Simulation summary

With DFT-LDA, we obtain for Na2TiTeO6 (R-3) a calculated smallest direct gap of 2.224 eV. Calculations on a (001)-oriented lutetium phosphate surface (I41/a, No. 88) (11.0 Å slab) with HLE16 yield a calculated smallest direct gap of 6.173 eV. Experimentally, bulk LuPO4 (I41/amd) has an optical gap of 8.6 eV (host exciton creation energy). With HSE12s, we obtain for the (100) surface of Mg2C3 (Pnnm) (15.8 Å film) an ionization energy of 5.2 eV. Calculations on Sc6Ru5Sn (Immm, No. 71) with DFT (r2SCAN) yield a formation energy of -0.7 eV per atom.